According to DFT (PBEsol), YbCoIn5 (No. 123) has a volume of 21 Å³ per atom. As measured, it has a volume of 22.07 Å³/atom (diffraction).